DFT-PBEsol predicts that tetragonal Mo2Nb (I4/mmm, no. 139) has a ρ of 9.854 g/cm³, an average nearest-neighbor distance of 2.730 angstrom, an a of 3.169 angstrom, a c lattice constant of 9.560 angstrom and a mean distance between the niobium site and the 8 closest atoms of 2.770 angstrom. DFT-PBEsol predicts that dhcp elemental silver (starting from the P63/mmc structure) has a ρ of 10.73 g/cm³, an average nearest-neighbor distance of 2.864 angstrom, an a of 2.873 angstrom, a c lattice constant of 9.339 angstrom and a shortest distance between silver and a neighbouring atom of 2.864 angstrom. Measurements on Ag (P63/mmc) find a = 2.886, c = 10 Å (diffraction). Measurements on Ag (Fm-3m) find a density of 10.5 g/cm³ (pure). DFT-PBEsol predicts that β-silicon carbide (uniaxial strain ε = -2.4% along [110]) has a ρ of 3.258 g/cm³, an average nearest-neighbor distance of 1.872 angstrom, a minimum first-shell distance around Si of 1.872 angstrom, a longest center-to-vertex distance in the Si coordination polyhedron of 1.887 angstrom and an average lateral strain of 0.375 %. In the lab, unstrained SiC (β, F-43m) shows a density of 3.2 g/cm³ (powder). DFT-PBEsol gives hexagonal scandium monosulfide (P6_3/mmc, no. 194) a ρ of 3.684 g/cm³, an average nearest-neighbor distance of 2.595 angstrom, an a of 3.546 angstrom, a c lattice constant of 6.375 angstrom and a mean distance between the sulfur site and the 6 closest atoms of 2.595 angstrom. Experiment gives ScS (Fm-3m) a density of 3.59 g/cm³ (pycnometry). DFT-PBEsol predicts that RbKMg2F6 (Fm-3m) has a ρ of 3.667 g/cm³, an average nearest-neighbor distance of 2.177 angstrom, an a of 8.043 angstrom, an average bond length from K to its 12 closest atoms of 2.844 angstrom and an average bond length from Rb to its 12 closest atoms of 2.844 angstrom. DFT-PBEsol predicts that half-Heusler CoZrSb has a ρ of 8.263 g/cm³, an average nearest-neighbor distance of 2.608 angstrom, an a of 6.024 angstrom and a mean distance between the zirconium site and the 4 closest atoms of 2.608 angstrom. In experiments on it, a = 6.068 Å (half-Heusler). DFT-PBEsol predicts that cubic GaPt2Ta (Fm-3m, no. 225) has a ρ of 16.85 g/cm³, an average nearest-neighbor distance of 2.737 angstrom, an a of 6.321 angstrom and a mean distance between the platinum site and the 8 closest atoms of 2.737 angstrom. DFT-PBEsol predicts that antifluorite rubidium sulphide (Fm-3m, no. 225) ((001) biaxial strain, ε = +0.8%) has a ρ of 2.988 g/cm³, an average nearest-neighbor distance of 3.322 angstrom, a minimum first-shell distance around S of 3.322 angstrom, a longest center-to-vertex distance in the S coordination polyhedron of 3.322 angstrom and a relative change in the (001) interplanar spacing of -0.564 %. As measured, unstrained Rb2S (cubic, Fm-3m) has a density of 2.91 g/cm³ (298 K).